Computed values

- ScPdGa₅ in P4/mmm, #123: PET-OMat-S (machine-learned potential) (remark: without LO-TO splitting) highest Γ-point phonon frequency 228 cm⁻¹
- Tl₃SbSe₃ in R3m, #160: PET-OMAD-S (machine-learned potential) atomic volume 28.8 Å^3/atom
- ScInN₂ in Pmmn, #59: DFT-PBEsol heat of formation -0.94 eV atom⁻¹
- TaNbSi in Fmmm, #69: MS1 N(E) within ~0.2 eV of EF 0.581 states/eV per atom
- ScIn₂AlO₆ in C2/m, #12: DFT-HSE06 calculated Eg (direct) 3.226 eV
- ZrVI₆ in P3̄1m, #162, at a pressure of 2 GPa: HSE06+D3(BJ) (remark: not the ground state) atomic volume 32.0 Å^3/atom
- KLiPdCl₆ in P312, #149, under biaxial strain of -2.4% in the (112̄0) plane: r2SCAN+D3(BJ) total energy per atom referenced to zero strain 2.372 meV atom⁻¹, average in-plane stress (tensile positive) -0.610 GPa
- RbInS₂ in I4/mcm, #140: DFT-r2SCAN directional harmonic mean hole mass ⟨1/mh*⟩⁻¹ 0.835 m_e
- Hf₂Cr₃Mn in R3̄m, #166, uniaxial strain ∥ [112̄0]: +3.6%: DFT-PBEsol (remark: without LO-TO splitting) highest Γ-point phonon frequency 352 cm⁻¹
- NbRuGe in P6̄m2, #187: DFT-r2SCAN bulk resistivity × MFP, basal plane 15.20 10⁻¹⁶ Ω m², ρλ figure of merit for c-axis transport 6.305 10⁻¹⁶ Ω m²
- CoPtF₆ in R3̄, #148, at a pressure of 3 GPa: DFT-HSE06 calculated bandgap energy 3.73 eV
- MnS₂ in R3̄m, #166: v2-sregTM magnetization M 1.00 Bohr magnetons per atom
- MgSnPSb in I212121: DFT-HSE06 calculated Eg (direct) 1.060 eV
- BeCdSe₂ in I4̄2d, #122: PBEsol+D3 directional harmonic mean hole mass ⟨1/mh*⟩⁻¹ 0.327 m_e
- CaZrTiPt₂ in I4̄m2, #119: SCAN+rVV10 calculated bandgap energy 0.00 eV
- Sr₆SiGeO₂ in Imm2, #44, at a pressure of 1 GPa: revPBE0 calculated Eg (direct) 1.262 eV
- HBr phase III: HSE06+D3 lattice parameter a 6.598 Å, unit cell dimension b 5.411 Å, cell parameter along the c axis 5.611 Å, ρ 2.683 g/cm^3, avg. NN distance rNN 1.438 Å, shortest center-to-vertex distance in the H coordination polyhedron 1.438 Å; vs measured: a = 6.12, b = 5.44, c = 5.614 Å (diffraction, on the paper's own axes); HBr (cubic, Fm-3m): density 2.78 g/cm³ (100 K)
- NbMoGe4 in C2/m: DFT-r2SCAN room-temperature resistivity 20.3 μΩ-cm
- Ni₂GaSb in P6̄m2, #187: PET-OMat-S (machine-learned potential) softest optical mode frequency at q = 0 (negative if unstable) 137.8 cm⁻¹
- hexagonal CsVCl3 in P63/mmc: PBE0 (remark: not the ground state; without LO-TO splitting) highest Γ-point phonon frequency 321 cm⁻¹
- Sn5SSe4 in C2/m: DFT-r2SCAN average Sn-site bond length (6 nearest neighbors) 2.989 Å
- CaNiLiGa in R3m, #160, lattice fixed to that of SrNiLiGa: DFT-PBEsol (remark: without LO-TO splitting) highest Γ-point phonon frequency 369 cm⁻¹
- ZrNi₄Sn in F4̄3m, #216: DFT-r2SCAN heat of formation -0.36 eV atom⁻¹
- CuGa₂AsSe₂ in I4̄m2, #119: DFT-PBEsol (remark: without LO-TO splitting) highest Γ-point phonon frequency 264 cm⁻¹
- HfTiPd2W2 in Imm2: DFT-r2SCAN heat of formation -0.05 eV atom⁻¹
- K₂Li₂SeTe in P4mm, #99: DFT-r2SCAN average electron effective mass 0.30 m_e
- GdHAt₂ in P6₃/mmc, #194, lattice fixed to that of LuHAt₂: rVV10 avg. NN distance rNN 2.785 Å, average Gd-site bond length (3 nearest neighbors) 2.321 Å
- CdY₃N in Pmmm, #47: DFT-HSE06 (remark: without LO-TO splitting) highest Γ-point phonon frequency 390 cm⁻¹
- Li₃CuCl₄ in R3m, #160: PET-OMat-S (machine-learned potential) atomic volume 20.5 Å^3/atom
- anti-CdI2-type Ti₂O in P3̄m1, #164: DFT-PBEsol bulk modulus K 197 GPa
- SnMoS₃Te in P3m1, #156: DFT-HSE06 (remark: doubtful) calculated bandgap energy 0.24 eV
- Cd₂Sn₃O₈ in C2/m, #12: r2SCAN+D3(BJ) atomic volume 13.4 Å^3/atom